DFT results

We ran SevenNet-l3i5 (machine-learned potential) on Ca2Ir4ZnSi3 (space group P-4m2) and found that its volume is 17.3 Å³ per atom. When B6AlPSb6 (space group Imm2) is calculated with DFT-PBEsol, the volume is 18.2 Å³ per atom. We ran DFT-PBEsol on In4GaP4Sb (space group Imm2) and found that its volume is 25.9 Å³ per atom. Experiment gives unstrained BaZnO2 (P3121) a volume of 16.84 Å³/atom (diffraction). We ran DFT-PBEsol on barium zincate (BaZnO2) (space group P3121) (-0.8% (10-10) biaxial strain) and found that its volume is 16.4 Å³ per atom. When TiRhCoCd (space group F-43m) is calculated with SevenNet-0 (machine-learned potential), the volume is 14.9 Å³ per atom. We ran DFT-HSE06 on YFeIrSi2 (space group I-4m2) (+2% (001) biaxial strain) and found that its volume is 16.0 Å³ per atom. We ran DFT-r2SCAN on IrBO3 (space group R-3c) and found that its volume is 9.3 Å³ per atom. We ran r²SCAN+SOC on Ba2IrO6 (space group Fm-3m) (+4.5% biaxial strain in the (110) plane) and found that its volume is 16.0 Å³ per atom. We ran GFN1-xTB (tight binding) on ordered Hf0.25Zr0.25Ti0.5SSe (space group C2/m) (P = 2 GPa) (remark: doubtful: it relaxed to a cell whose proportions differ from the given one's by over 8%) and found that its volume is 19.8 Å³ per atom. We ran MACE-MPA-0+D3(BJ) (machine-learned potential) on Ba2BiSb3S8 (space group Cm) and found that its volume is 27.5 Å³ per atom. When Ba2TaSnO6 (space group P4/mmm) is calculated with SevenNet-l3i5 (machine-learned potential), the volume is 14.7 Å³ per atom. When Zr4TiS5 (space group C2/m) is calculated with mBEEF, the volume is 19.1 Å³ per atom. We ran DFT-r2SCAN on Au3B2 (space group Imma) and found that its volume is 14.4 Å³ per atom. We ran DFT-r2SCAN on K2BaIrO5 (space group Immm) and found that its volume is 15.9 Å³ per atom. We ran DFT-r2SCAN on ordered Sn0.75Ge0.25O2 (space group Immm) (-0.8% (001) biaxial strain) and found that its volume is 11.3 Å³ per atom. When Ga4NP2As (space group Cm) (-3% uniaxial strain along [001]) is calculated with PET-OMat-S (machine-learned potential), the volume is 18.6 Å³ per atom. When Co5Ni3 (space group Cmmm) (+2.25% uniaxial strain along [100]) is calculated with DFT-r2SCAN, the volume is 10.7 Å³ per atom. We ran PET-OMat-S (machine-learned potential) on ordered ZnS0.5Se0.5 (space group Pm) and found that its volume is 21.9 Å³ per atom. When Na4SnP2 (space group R-3m) is calculated with MACE-MPA-0 (machine-learned potential), the volume is 27.7 Å³ per atom. When Li4ZnP2 (space group R-3m) is calculated with DFT-PBEsol, the volume is 17.7 Å³ per atom. When Au6Al (space group R-3) (P = 10 GPa) is calculated with SevenNet-l3i5 (machine-learned potential), the volume is 16.7 Å³ per atom. Experiment gives VRu (Pm-3m) at ambient pressure a volume of 13.50 Å³/atom (diffraction). When CsCl-type VRu (P = 4 GPa) is calculated with HISS, the volume is 12.8 Å³ per atom. When ZrIrCuAl (space group F-43m) is calculated with DFT (LDA), the volume is 15.0 Å³ per atom. When MnPd3Ag4 (space group Immm) is calculated with DFT-PBEsol, the volume is 15.5 Å³ per atom.